| compound | space group | functional | remark | mean atomic volume [Å^3/atom] | expt. |
|---|---|---|---|---|---|
| rhombohedral Bi2Se3 | - | PET-OMat-S+D3(BJ) (machine-learned potential) | - | 28 | volume = 28.38 Å³/atom (diffraction) |
| ZrO2 | Pca2_1 | rigid-ion Morse (force field) | - | 11 | volume = 11.28 Å³/atom (diffraction) |
| Sc3Ga2AlN6 | Cm | MACE-MPA-0 (machine-learned potential) | - | 13 | - |
| BaCa2Ta3O9 | P-3m1 | SevenNet-l3i5 (machine-learned potential) | - | 13 | - |
| CoPt2Ni | Pmmm | EAM (force field) | - | 13 | - |
| NiRuAl2 | P4/mmm | r2SCAN | - | 12 | - |
| Nb2Cd3Sb3P | R3m | PET-OMAD-S (machine-learned potential) | - | 26 | - |
| SnPb3Ge4Si4 | Cm | MACE-MPA-0 (machine-learned potential) | - | 27 | - |
| ordered GeTe0.5S0.5 | P4/mmm | PBEsol | - | 23 | - |
| SrZrO3 | Imma | PBE | doubtful | 14 | SrZrO3 (Pnma): volume = 13.79 Å³/atom (diffraction) |
| HfTaSi | Pnma | PBEsol | - | 17 | - |
| ordered Hf0.5Zr0.5WO4 | C222 | PET-MAD-S 1.6 (machine-learned potential) | - | 13 | - |
| ordered Hf0.25Ti0.75Si2 | C222 | PET-OMat-S (machine-learned potential) | - | 15 | - |
| MoPt2 | Immm | MEAM (force field) | - | 15 | volume = 15.06 Å³/atom (diffraction) |
| Fe2N | Pbcn | PET-OMat-S (machine-learned potential) | - | 9 | Fe2N (P-31m): volume = 9.75 Å³/atom (diffraction) |
| PbHfO3 | P4mm | PET-OMat-S (machine-learned potential) | - | 15 | PbHfO3 (Pbam): volume = 13.97 Å³/atom (diffraction) |
| ordered In0.5Ga0.5As0.5Sb0.5 | R3m | PET-MAD-S 1.6 (machine-learned potential) | - | 29 | - |
| WMoN2 | P3m1 | SevenNet-0 (machine-learned potential) | - | 12 | - |
| GeSi5 | P2_1/m | GFN1-xTB (tight binding) | - | 22 | - |
| TiO2 | P6_222 | PBEsol | - | 20 | TiO2 (P42/mnm): volume = 10.39 Å³/atom (300 K, diffraction) |
| InPb | R-3m | PBE | - | 30 | - |
| Ru2GaP | P2_1 | r2SCAN | - | 14 | - |
| La3ZnO4 | P-43m | PBE | - | 23 | - |
| PtNiSi2 | Pmn2_1 | PBE | - | 14 | - |
| ordered CdTe0.75Se0.25 | P-43m | PET-MAD-S 1.6+D3(BJ) (machine-learned potential) | - | 33 | - |
| Li2Nb2N3F3 | C2 | SevenNet-0 (machine-learned potential) | - | 12 | - |
| ordered NiP0.5As0.5 | C2/m | PBEsol | - | 13 | - |
| LiMgPtSn | F-43m | SevenNet-l3i5 (machine-learned potential) | - | 17 | volume = 16.36 Å³/atom (diffraction) |
| Pb3ZrSn2O9 | Amm2 | r2SCAN | - | 14 | - |
| ordered Ge0.75Si0.25 | P6_3mc | PBEsol | - | 22 | - |
| ordered In0.5Ga0.5N | C2/m | r2SCAN+D3(BJ) | - | 11 | - |
| LuYO3 | Cm | r2SCAN | - | 13 | - |